[DFT (PBEsol)] hexagonal CeHgSn in P6_3mc: mean atomic volume = 25.1 Å3/atom
[DFT (PBE)] B2 CuSc in Pm-3m: mean atomic volume = 17.3 Å3/atom [experimental value: volume 17.26 Å³/atom (diffraction)]